{"formula": "CaCuNpSe3", "sg": "Cmcm, #63", "xc": "DFT-r2SCAN", "net magnetization [μB per atom]": 0.7}
{"formula": "NaTl3Te2", "sg": "C2/m, #12", "xc": "r2SCAN+rVV10", "enthalpy of formation [eV per atom]": -0.5}
{"formula": "BaZrBr6", "sg": "C2/m, #12", "xc": "r2SCAN+rVV10", "in-plane electron effective mass [m_e]": 1.9, "electron density-of-states effective mass [m_e]": 1.9, "conduction band effective density of states N_c at 300 K [per cm³]": 6.6e+19, "energy separation to the next conduction band [eV]": 0.14, "effective hole mass [m_e]": 1.9, "effective hole mass in the layer plane [m_e]": 4.3}
{"formula": "Fr3Cm(PO4)2", "sg": "P-3m1, #164", "xc": "DFT-r2SCAN", "minimum phosphorus–oxygen bond distance d_min [Å]": 1.53, "minimum Cm–O interatomic distance [Å]": 2.35, "minimum francium–oxygen bond distance d_min [Å]": 3.04}
{"formula": "C20H8N2S4", "sg": "P21/c, #14", "experiment": "volume = 11.75 Å³/atom (173 K, diffraction)", "xc": "r2SCAN+rVV10", "cell volume per atom [Å³ per atom]": 11}
{"formula": "Ba2ZnSe3", "sg": "Pnma, #62", "xc": "r2SCAN+rVV10", "mean Bader charge on barium atoms [e]": 1.45, "mean Bader charge on zinc atoms [e]": 0.75, "mean Bader charge on selenium atoms [e]": -1.21}
{"formula": "Mn3(P2O7)2", "sg": "P-1, #2", "xc": "r2SCAN+U", "mean Bader charge on manganese atoms [e]": 1.82, "mean Bader charge on phosphorus atoms [e]": 3.89, "mean Bader charge on oxygen atoms [e]": -1.50}
{"formula": "Fr5AuPoO2", "sg": "P4/mmm, #123", "xc": "r2SCAN+rVV10", "Au 5d orbital occupancy per atom": 9.4, "occupied Au 5d band centre relative to the VBM [eV]": -3.61, "Po 6p orbital occupancy per atom": 5.2, "occupied Po 6p band centre relative to the VBM [eV]": -1.17, "O 2p orbital occupancy per atom": 5.3, "occupied O 2p band centre relative to the VBM [eV]": -1.84}